DFT results

At the PBEsol level, ordered ZnS₀.₅Se₀.₅ (space group P3m1, trigonal) shows an electron effective mass m* of 0.13 m_0.
According to r2SCAN, Sn2CGe (space group R3m) has a DOS near EF (about ±0.2 eV) of 0.161 states/eV per atom and an avg. Fermi velocity vF of 4.548 10⁵ m/s.
According to PBE0@PBE, a two-dimensional crystal of ordered W₀.₅Mo₀.₅S₂ (biaxial in-plane strain ε = +0.5%) has an ionisation energy of 6.4 eV.
According to rev-vdW-DF2, GeSn₆C₇ (space group R3m, rhombohedral) has an average volume per atom of 16 Å3/atom.
According to PBEsol, Mn₂AuZn (space group P4/mmm, tetragonal) has a DOS near EF (about ±0.4 eV) of 0.608 states/eV per atom and a maximum site-projected spin moment of 3.403 μ_B.
According to PET-OMat-S (machine-learned potential), InBAsSb (space group Pmm2, orthorhombic) has an average volume per atom of 23 Å3/atom.
In experiments on Cr (Im-3m), the shear modulus is 115 GPa (handbook value), the Young's modulus is 279.1 GPa (293 K), the C11 is 339.8 GPa (bcc, 298 K) and the C12 is 67.8 GPa (bcc, single crystal, 298 K, adiabatic). According to LDA, α-chromium (remark: doubtful) has a DOS near EF (about ±0.2 eV) of 0.678 states/eV per atom, an avg. Fermi velocity vF of 5.659 10⁵ m/s, a polycrystalline shear modulus in the Voigt-Reuss-Hill approximation of 137.1 GPa, an isotropic Young's modulus in the Voigt–Reuss–Hill (VRH) scheme of 359.0 GPa, an elastic stiffness constant C11 of 585.5 GPa and an elastic stiffness constant C12 of 178.1 GPa.
According to r2SCAN, ordered Nb₀.₅Ta₀.₅N (space group P3̄m1, trigonal) (in the HfTaN₂ lattice) has a DOS near EF (about ±0.2 eV) of 0.337 states/eV per atom and an avg. Fermi velocity vF of 3.947 10⁵ m/s.
At the PBE level, PdCoSe₂ (space group R3̄m, rhombohedral) (under biaxial strain of -1.2% in the (0001) plane) shows an average volume per atom of 18 Å3/atom.
At the CHGNet 0.3.0 (machine-learned potential) level, CrFe₃O₆ (space group R3, rhombohedral) shows an elastic stiffness constant C44 of 56.96 GPa, a Poisson's ratio (Voigt–Reuss–Hill average) of 0.328, a polycrystalline longitudinal sound velocity of 6.505 km s⁻¹, a shear sound speed (polycrystalline) of 3.291 km s⁻¹ and a Debye temperature derived from elastic moduli of 501.0 K.
According to PBE+D3(BJ), ordered InSe₀.₇₅S₀.₂₅ (space group P3m1, trigonal) has a minimum optical phonon frequency ω_min at the Γ point (imaginary modes negative) of 18.59 1/cm.
According to vdW-DF2, Ge₂Au₂Te₅ (space group P3m1, trigonal) (remark: doubtful: it includes the strain energy of another functional's geometry) has a total energy with respect to the P3̄m1 configuration with 29% unlike-atom pairs of 14.90 meV/atom.
At the LDA level, CrGa4 (space group C2/m) (+2% biaxial strain in the (001) plane, other dimensions held) shows a DOS near EF (about ±0.4 eV) of 0.506 states/eV per atom and a maximum site-projected spin moment of 3.230 μ_B.
According to AM05, Hg₂PbP₂ (space group P4̄m2, tetragonal) (pressurized to 6 GPa) has a DOS near EF (about ±0.2 eV) of 0.403 states/eV per atom.
According to PBEsol, tin disulfide (SnS₂) (space group Fd3̄m, cubic) (+1.6% uniaxial deformation along [111], cell otherwise fixed) has an electron effective mass m* of 0.40 m_0.
According to PBE, ordered Si₂.₅Ge₀.₅P₄ (space group Pm, monoclinic) (under biaxial strain of -3% in the (010) plane) has a DOS near EF (about ±0.4 eV) of 0.111 states/eV per atom, a ΔE vs. the undeformed cell of 15.80 meV/atom and a ⟨σ∥⟩ (tension positive) of -4.103 GPa.
At the r2SCAN+D3(BJ) level, Zn₃Bi₂S₂Cl₈ (space group C2/m, monoclinic) shows a ⟨d⟩ from the Zn site to its 2 NNs of 2.259 Å.
According to PBE, PbCl2-type barium iodide has a calculated Eg of 3.5 eV.
According to MACE-MPA-0 (machine-learned potential), CoIr3Si4 (space group Pm) has a polycrystalline shear modulus in the Voigt-Reuss-Hill approximation of 87.88 GPa, an isotropic Young's modulus in the Voigt–Reuss–Hill (VRH) scheme of 228.1 GPa, a Poisson's ratio (Voigt–Reuss–Hill average) of 0.298, a polycrystalline longitudinal sound velocity of 5.208 km s⁻¹, a shear sound speed (polycrystalline) of 2.794 km s⁻¹ and a Debye temperature derived from elastic moduli of 387.4 K.
At the PBE level, KScHf₂O₆ (space group Pmm2, orthorhombic) shows an electron effective mass m* of 2.51 m_0.
According to r2SCAN, IrAu₃N (space group Pm3̄m, cubic) (in the IrCu₃N lattice) has a DOS near EF (about ±0.2 eV) of 0.365 states/eV per atom.
According to r2SCAN+D3(BJ), ordered In₀.₅Al₀.₅As (space group P3̄m1, trigonal) has a DOS near EF (about ±0.2 eV) of 0.323 states/eV per atom and an avg. Fermi velocity vF of 6.154 10⁵ m/s.
At the SCAN level, gamma-sodium ferrite (starting from the P212121 structure) (remark: not the ground state) shows a calculated Eg of 1.1 eV.
According to PBEsol, K₂CdZnSb₂ (space group P6̄m2, hexagonal) (remark: doubtful) has an elastic stiffness constant C13 of 7.58 GPa, an elastic stiffness constant C33 of 23.81 GPa and an elastic stiffness constant C44 of 10.84 GPa.